Within r²SCAN, scandium niobium oxide (ScNbO4) [Cmmm, No. 65] is found to have an electron effective mass of 0.87 m_0.

Within SevenNet-l3i5 (machine-learned potential), sodium bismuth titanium oxide (NaBiTi2O6) [P4/mmm, No. 123] is found to have a c44 of 68.12 GPa, an isotropic Poisson ratio (VRH) of 0.316, a v_L (polycrystal) of 6.900 km/s, a speed of sound (shear waves, polycrystal) of 3.580 km/s and a θ_D from the mean sound velocity of 523.1 K.

gamma-ClCu was studied in GFN1-xTB (tight binding), where its computed smallest direct gap equals 1.755 eV. When it is measured, the band gap is 3.3 eV.

ordered Ta0.5Nb0.5HfGe2 [Pmmm, No. 47] (+2.4% equibiaxial strain in (001)) was studied in r²SCAN, where its density of states within about 0.2 eV of the Fermi energy equals 0.478 states/eV per atom, its strain energy equals 11.40 meV per atom and its mean biaxial stress (tension positive) equals 4.224 GPa.

ordered Ge0.5Si0.5O2 [P-3m1, No. 164] was studied in MACE-MPA-0+D3(BJ) (machine-learned potential), where its ΔH_f equals -2.28 eV per atom.

Within GGA-PBE, willemite-II N4Si3 [I-43d, No. 220] is found to have a ρ of 3.380 g/cc, an average nearest-neighbour interatomic distance of 1.761 Å, an a-axis lattice constant of 6.508 Å and a smallest separation between any silicon atom and another atom of 1.761 Å. When N4Si3 (β, P63/m) is measured, the density is 3170 kg/m³.

Within GGA-PBE, GaNi2Al [Fm-3m] is found to have a ΔH_f of -0.51 eV per atom.

Within GGA-PBEsol, CuPt-ordered GaAs0.5Sb0.5 [R3m, No. 160] (-1% [0001] uniaxial strain) is found to have an a-axis lattice constant of 4.176 Å, a c lattice constant of 20.23 Å, a ρ of 5.479 g/cc, an average nearest-neighbour interatomic distance of 2.497 Å, a shortest bond length from As to its first coordination sphere of 2.439 Å and a maximum first-shell As–neighbour separation r_max of 2.521 Å.

tantalum vanadium carbide (Ta5VC6) [Pmmm, No. 47] was studied in r2SCAN+rVV10, where its density of states within about 0.4 eV of the Fermi energy equals 0.383 states/eV per atom.

Within PET-OMat-S (machine-learned potential), Na3Fe3PtO8 [R-3m] (remark: not the ground state) is found to have a c44 of 35.68 GPa, an isotropic Poisson ratio (VRH) of 0.262, a v_L (polycrystal) of 5.647 km/s, a speed of sound (shear waves, polycrystal) of 3.207 km/s and a θ_D from the mean sound velocity of 465.2 K.

As2Ga2InP [P3m1, No. 156] (+3% [11-20] uniaxial strain) was studied in PET-OMat-S (machine-learned potential), where its V/N equals 25.1 Å³ per atom.

the Ta-W-Ru-Co compound TaWRu3Co3 [P4mm, No. 99] was studied in r²SCAN, where its V/N equals 13.0 Å³ per atom.

Ge3SiO8 [Cmmm] (+1.5% biaxial strain in the (100) plane) was studied in GGA-PBE, where its m_h* (harmonic average over directions) equals 1.368 m_0, its strain energy equals 7.229 meV per atom and its mean biaxial stress (tension positive) equals 8.526 GPa.

Within GGA-PBEsol, GeSi2 [P3m1, No. 156] is found to have an a-axis lattice constant of 3.892 Å, a c lattice constant of 9.527 Å, a ρ of 3.422 g/cc, an average nearest-neighbour interatomic distance of 2.373 Å, a shortest bond length from Ge to its first coordination sphere of 2.388 Å and a maximum first-shell Ge–neighbour separation r_max of 2.403 Å.

Within GGA-PBE, ordered Ga0.5In0.5As [C2/m, No. 12] (at the lattice parameters of GaInSb2) is found to have a density of states within about 0.2 eV of the Fermi energy of 0.454 states/eV per atom and a Fermi-surface average of v_F of 7.262 10⁵ m/s.

Within GGA-PBEsol, the Rh-Pd compound RhPd [R-3m, No. 166] (+0.75% equibiaxial strain in (0001)) is found to have a V/N of 14.2 Å³ per atom.

A freestanding sheet of iron bismuth selenide (FeBi2Se4) (+6% in-plane biaxial strain) was studied in MS2, where its net magnetic moment μ equals 0.57 μB per atom.

Within PET-OMat-S (machine-learned potential), ordered Si0.5Sn0.5 [C2/m, No. 12] is found to have a G_VRH of 34.40 GPa, an E_VRH of 84.95 GPa, an isotropic Poisson ratio (VRH) of 0.235, an empirically predicted hardness H_V of 5.194 GPa, a v_L (polycrystal) of 4.743 km/s and a speed of sound (shear waves, polycrystal) of 2.793 km/s.

ZrTe [P-6m2] was studied in GGA-PBE, where its a-axis lattice constant equals 3.785 Å, its c lattice constant equals 3.880 Å, its ρ equals 7.547 g/cc, its average nearest-neighbour interatomic distance equals 2.922 Å, its shortest bond length from Zr to its first coordination sphere equals 2.922 Å and its maximum first-shell Zr–neighbour separation r_max equals 2.922 Å. Experimentally, it has a = 3.76, c = 3.86 Å (diffraction).

titanium oxide (TiO2) [Fd-3m, No. 227] (-1.5% equibiaxial strain in (110)) was studied in GFN1-xTB (tight binding), where its electron effective mass equals 1.72 m_0. In experiments on unstrained TiO2 (anatase, I41/amd), the electron mass is 1 m_e (smallest effective mass, slightly oxygen-deficient).

ordered Na0.5Li0.5YSe2 [Cm, No. 8] was studied in r²SCAN, where its ρ equals 4.482 g/cc, its average nearest-neighbour interatomic distance equals 2.801 Å, its a-axis lattice constant equals 13.53 Å, its lattice constant b equals 4.106 Å, its c lattice constant equals 7.113 Å and its cell angle beta (conventional cell) equals 101.0 degrees.

rubidium gallium copper arsenide (RbGaCuAs2) [P-4m2, No. 115] (at 6 GPa) was studied in GGA-PBE (remark: doubtful), where its density of states within about 0.2 eV of the Fermi energy equals 0.202 states/eV per atom.

the Al-Ni-Ag compound Al2NiAg [R3m, No. 160] was studied in r²SCAN, where its density of states within about 0.2 eV of the Fermi energy equals 0.416 states/eV per atom and its Fermi-surface average of v_F equals 5.870 10⁵ m/s.

ordered CoNiSi0.5Ge0.5 [Pm, No. 6] was studied in vdW-DF-cx, where its net magnetic moment μ equals 0.10 μB per atom.

ordered SnTi0.5Zr0.5O3 [P4/mmm, No. 123] was studied in LDA, where its m_h* (harmonic average over directions) equals 0.355 m_0.

As3BGa3Sb [Cm, No. 8] was studied in PET-OMat-S+D3(BJ) (machine-learned potential), where its V/N equals 21.8 Å³ per atom.

hafnium titanium molybdenum nitride (Hf2TiMoN4) [P4mm, No. 99] was studied in r²SCAN, where its density of states within about 0.2 eV of the Fermi energy equals 0.469 states/eV per atom.

Within LDA, As4BIn3 [Pm, No. 6] (+1.5% [010] uniaxial strain) is found to have a V/N of 23.7 Å³ per atom.

titanium oxide (Ti4O5) [I4/m, No. 87] (at 6 GPa) was studied in GGA-PBE, where its ΔV/V equals -2.713 %.

ordered Cs0.5Rb0.5AlBr0.5Cl2.5 [Imm2, No. 44] was studied in MACE-MPA-0 (machine-learned potential) (remark: doubtful: it relaxed to a cell whose proportions differ from the given one's by over 8%), where its ΔH_f equals -1.55 eV per atom.

Within GGA-PBEsol, ordered Ga0.75Al0.25P0.25As0.75 [R3m, No. 160] (+1% equibiaxial strain in (0001)) is found to have a m_h* (harmonic average over directions) of 0.138 m_0, a strain energy of 2.104 meV per atom and a mean biaxial stress (tension positive) of 1.609 GPa.

ordered Cd0.5Zn0.5S [P3m1, No. 156] (-3% equibiaxial strain in (0001)) was studied in GGA-PBE, where its V/N equals 22.1 Å³ per atom.